First-principles data

DFT (r2SCAN) run on ZrHfSrBaO6 [R-3m], superlattice period 2 + 2 finished: calculated Eg = 4.0 eV
HSE06@PBE run on zincblende AlP finished: calculated Eg = 2.4 eV; vs experiment: band gap = 2.43 eV
MS2 run on WMoSe2S2 [P-6m2], 2 + 2 superlattice finished: calculated Eg = 0.5 eV; vs experiment: WMoSe2S2 (alloy, P63/mmc): optical gap = 1.74 eV (nanostructure, UV-Vis absorbance)
HSE06@PBE run on ZrAsBr, nanosheet finished: calculated Eg = 2.4 eV
DFT (r2SCAN) run on MoTiC [P3m1] finished: calculated Eg = 0.0 eV
hybrid DFT (HSE06) run on GaAlAg2Te4 [P3m1], superlattice period 1 + 1 finished: calculated Eg = 0.0 eV
hybrid DFT (HSE06) run on CrSe2, nanosheet, 2L, θ = 180°, Se atop Se finished: calculated Eg = 0.0 eV
hybrid DFT (HSE06) run on TlLuPI, nanosheet, bilayer, 180° twist, Tl on top of Lu (remark: doubtful: the run may have ended in a false, metastable or unconverged electronic or spin state) finished: calculated Eg = 1.9 eV
revPBE run on WReP2 [Pmm2] finished: calculated Eg = 0.0 eV
PBEsol+D3(BJ) run on GaInSe2, nanosheet, 2L, θ = 180°, Se atop Se finished: calculated Eg = 1.2 eV
PBEsol+D3(BJ) run on K4Cl2IBr [P2/m], superlattice period 1 + 1 finished: calculated Eg = 4.1 eV
DFT (LDA) run on Al2SeS, sheet finished: calculated Eg = 2.0 eV
BLYP run on InS, nanosheet finished: calculated Eg = 1.9 eV
HSE06@PBE run on GaInSeS [P21], superlattice period 2 + 2 (remark: doubtful: the k-points may have missed a band edge, or a crossing of bands) finished: calculated Eg = 1.8 eV
LDA (VWN) run on MoSe2, nanosheet, bilayer, one layer rotated by 180°, Se at the hollow site finished: calculated Eg = 1.1 eV
DFT (PBE) run on ZnBaNF [P4/nmm] finished: calculated Eg = 1.5 eV